Within PBEsol, Pb4C3Ge (Amm2) (-3% biaxial strain in the (010) plane) is found to have a density of states within about 0.2 eV of the Fermi level of 0.201 states/eV per atom, an energy relative to the unstrained cell of 15.49 meV/atom and a mean in-plane stress, positive in tension of -3.588 GPa.
Within PBEsol, InTl2GaSe4 (P2/m) is found to have a shortest distance from In to its first shell of neighbours of 2.747 Å and a longest distance from In to its first shell of neighbours of 2.757 Å.
Ca2SiO4 (No. 186) was studied in MACE-MPA-0 (machine-learned potential), where its volume equals 14 Å³/atom. When Ca2SiO4 (P21/c) is measured, the volume is 12.32 Å³/atom (diffraction).
smithsonite (ZnCO3) (No. 167) (+1.6% biaxial strain in the (0001) plane) was studied in r2SCAN, where its lowest optical phonon at the zone centre (negative if imaginary) equals 147.4 cm⁻¹, its mean electronic relative permittivity equals 3.245, its long-wavelength refractive index (mean over directions) equals 1.801 and its birefringence (extraordinary less ordinary index) equals -0.239. In the lab, unstrained ZnCO3 (R-3c) shows a refractive index of 1.7. In the lab, unstrained ZnCO3 (smithsonite, R-3c) shows a size of the birefringence of 0.228 (at 589 nm).
Within PBEsol, SnZrPb2O6 (No. 25) is found to have a volume of 14 Å³/atom.
SnPt2S6 (P-3m1) (+2% biaxial strain in the (0001) plane, other dimensions held) was studied in HSE06, where its theoretical smallest direct gap equals 1.648 eV.
YCu3Te3 (R-3) (on the lattice of YCu3Se3) was studied in LDA, where its density of states within about 0.4 eV of the Fermi level equals 0.093 states/eV per atom.
Within PBE+D3(BJ), VBiAs2Cl2 (No. 6) (on the lattice of LuVAs2Cl2) is found to have a theoretical band gap of 0.0 eV.
Within SCAN, Ta2GeC (No. 115) is found to have a density of states within about 0.2 eV of the Fermi level of 0.568 states/eV per atom and a mean Fermi velocity of 3.183 10⁵ m/s.
Within vdW-DF2, SnGe2SiO8 (C2/m) (remark: doubtful: it includes the strain energy of another functional's geometry) is found to have a formation energy of -1.7 eV/atom.
TlInV2O6 (R3) was studied in PBE0, where its theoretical band gap equals 4.2 eV.
AuNaC2N2 (No. 148) (at 10 GPa) was studied in HSE06, where its theoretical smallest direct gap equals 0.739 eV.
HfZrGeO6 (P3m1) was studied in CHGNet 0.3.0 (machine-learned potential), where its shear modulus (Hill average) equals 66.70 GPa, its Young's modulus (Hill average) equals 183.3 GPa, its elastic constant C11 equals 317.0 GPa, its elastic constant C12 equals 187.7 GPa, its elastic constant C13 equals 219.6 GPa and its elastic constant C33 equals 302.6 GPa.
Ni2MnGe2 (No. 63) (-1% biaxial strain in the (100) plane) was studied in PBE (remark: doubtful), where its density of states within about 0.2 eV of the Fermi level equals 1.557 states/eV per atom, its energy relative to the unstrained cell equals 1.430 meV/atom and its mean in-plane stress, positive in tension equals -1.595 GPa.
Within PET-OMAD-S (machine-learned potential), B5AlN6 (No. 156) is found to have a volume of 7 Å³/atom.
ReV3S6Se2 (No. 156) was studied in PBE+D3(BJ), where its density equals 5.632 g/cm³, its mean distance to the nearest neighbour equals 2.375 Å, its lattice constant a equals 3.163 Å, its lattice constant c equals 23.46 Å and its mean distance from the V site to its 6 nearest neighbours equals 2.365 Å.
An atomically thin sheet of SnNbS2Se2 (on the lattice of VSnS2Se2) was studied in LDA (remark: doubtful), where its work function equals 5.4 eV.
B1 AgBr was studied in LDA, where its mean electronic relative permittivity equals 6.926, its long-wavelength refractive index (mean over directions) equals 2.632 and its birefringence (extraordinary less ordinary index) equals 0.000. Experiment gives it an electronic permittivity of 4.6 and a refractive index of 2.2 (mid-IR optics).
Within r2SCAN, ordered AlP0.5As0.5 (No. 160) (-1.2% biaxial strain in the (0001) plane) is found to have a volume of 21 Å³/atom.
NaYZr2O6 (Fm-3m) was studied in optB88-vdW (remark: doubtful), where its hole mass (harmonic mean over directions) equals 1.333 m_e.
MnHgS2 (No. 156) (on the lattice of CdMnS2) was studied in PBE (remark: doubtful), where its density of states within about 0.2 eV of the Fermi level equals 0.040 states/eV per atom and its spin polarisation near the Fermi level equals 25.60 %.
GaSbP2 (No. 115) was studied in r2SCAN (remark: doubtful: it includes the strain energy of another functional's geometry), where its formation energy equals 0.1 eV/atom.
Within SCAN, Ta2SrBa3O9 (No. 194) is found to have a hole mass (harmonic mean over directions) of 2.631 m_e.
Within LDA, InSc4Y2N7 (No. 160) (remark: doubtful: it includes the strain energy of another functional's geometry) is found to have a formation energy of -1.9 eV/atom.